According to PBE, Ba1 F1 P1 Rh1 in No. 129 has a ΔHf of -2.1 eV per atom.
According to r²SCAN, the thorium manganese silicide ThMn₂Si₂ in No. 139 has a density of 7.49 g cm⁻³, a decomposition energy (negative if stable) of -104 meV/atom, an atomization energy per atom of 4.98 eV per atom and a density of states at the Fermi energy of 0.36 per eV per atom.
At the r²SCAN level, Ni5Sb in C2/m (remark: the magnetic order is undecided) shows a maximum on-site magnetic moment of 0.43 Bohr magnetons, a magnetization of 0.00 T, a magnitude of the spin polarization at the Fermi level of 0.0 % and a min(E_non-FM) − EFM of -3 meV per magnetic atom.
According to r2SCAN+rVV10, TlIn(CN2)2 in R-3m has a net spin moment of 0.0 μB/atom.
At the HSEsol level, the lithium barium antimonide LiBaSb in No. 38 shows a net spin moment of 0.0 μB/atom.
At the PBE level, the Pt-Al compound Pt₂Al in No. 12 shows a bulk modulus of 203 GPa.
According to HSE06, the calcium tin arsenide Ca₆Sn₂As in No. 189 has a calculated energy band gap of 0.0 eV.
According to r2SCAN+rVV10, Ba1 Bi1 Cl1 O2 in No. 115 has a ΔHf of -2.3 eV per atom.
According to r2SCAN+rVV10, the bismuth tin bromide BiSnBr₂ in No. 11 has a density of 5.96 g cm⁻³ and an atomization energy per atom of 2.82 eV per atom.
According to r2SCAN+U, the chromium tungsten fluoride CrWF₆ in No. 87 has a maximum on-site magnetic moment of 2.36 Bohr magnetons, a magnetization of 0.00 T and a min(E_non-FM) − EFM of -56 meV per magnetic atom.
According to r²SCAN, NaAl(CO3)2 in R-3 has a bulk modulus of 81 GPa.
According to r²SCAN, the calcium chromium selenide CaCr₂Se₄ in No. 227 has a maximum on-site magnetic moment of 3.03 Bohr magnetons, a magnetization of 0.41 T and a min(E_non-FM) − EFM of 29.1 meV per magnetic atom.
In experiments on KMnSb (P4/nmm), the ordered moment is 4 μB (for Mn, give or take 0.1, at 11 K, by neutron diffraction, on a powder). At the PBE level, the potassium manganese antimonide KMnSb in No. 129 shows a maximum on-site magnetic moment of 3.90 Bohr magnetons, a magnetization of 0.00 T and a min(E_non-FM) − EFM of -347 meV per magnetic atom.
According to r²SCAN, Mn5 N1 Na5 P4 in No. 59 has a calculated energy band gap of 0.8 eV.
At the PBE level, the titanium oxide TiO₂ in No. 12 shows a net spin moment of 0.0 μB/atom.
At the r²SCAN level, the neptunium zirconium fluoride NpZrF₈ in No. 98 shows a maximum on-site magnetic moment of 2.58 Bohr magnetons, a magnetization of 0.28 T and a min(E_non-FM) − EFM of 6 meV per magnetic atom.
According to r²SCAN, the potassium gold bromide K₂AuBr₄ in No. 123 has a ΔHf of -1.2 eV per atom.
According to r2SCAN+rVV10, Yb4Bi3 in I-43d has a density of 10.45 g cm⁻³, a decomposition energy (negative if stable) of -127 meV/atom, an atomization energy per atom of 3.44 eV per atom and a density of states at the Fermi energy of 1.98 per eV per atom.
According to r²SCAN, TlLu(SeO3)2 in P-3m1 has an average volume per atom of 21 Å³ per atom.
In experiments on I1 Na1 O4 (I41/a), the volume is 14.18 Å³/atom (diffraction). At the r²SCAN level, I1 Na1 O4 in No. 13 shows an average volume per atom of 13 Å³ per atom.
At the r²SCAN level, LaPtSi in P63/mmc shows a net spin moment of 0.0 μB/atom.
According to HSE06, the mercury tantalum bromide Hg₂TaBr₆ in No. 2 has a calculated lowest direct bandgap of 1.94 eV.
According to r²SCAN, C1 F1 Na3 O3 in No. 167 has a net spin moment of 0.0 μB/atom.
At the HSE06 level, the lithium neodymium sulfide LiNdS₂ in No. 6 (remark: 4f levels left out) shows a calculated energy band gap of 0.9 eV.
According to r2SCAN+rVV10, the lanthanum gold arsenide La₃Au₃As₄ in No. 12 has a calculated energy band gap of 0.0 eV.
At the r²SCAN level, the thallium cadmium vanadium oxide TlCdVO₄ in No. 8 shows a ΔHf of -1.9 eV per atom.
According to r2SCAN+rVV10, the lead praseodymium iodide Pb₂PrI₇ in No. 2 has a ΔHf of -1.0 eV per atom.
At the r²SCAN level, the lutetium silver antimonide LuAgSb₂ in No. 129 shows an average volume per atom of 24 Å³ per atom.
According to r²SCAN, Mn2 Na2 O7 Si2 in No. 5 has a calculated energy band gap of 2.4 eV.
According to r2SCAN+U, Li4Ni3Fe4O11 in Imm2 has a density of 5.14 g cm⁻³ and a decomposition energy (negative if stable) of 64 meV/atom.
In the lab, CsMnP (P4/nmm) shows an ordered moment of 3.55 μB (powder, for Mn, 5 K, neutron diffraction). According to r²SCAN, the cesium manganese phosphide CsMnP in No. 129 has a maximum on-site magnetic moment of 3.91 Bohr magnetons, a magnetization of 0.00 T and a min(E_non-FM) − EFM of -417 meV per magnetic atom.
At the PBE level, the Zr-Fe-Co compound Zr₂Fe₁₄Co₃ in No. 166 shows a ΔHf of -0.1 eV per atom.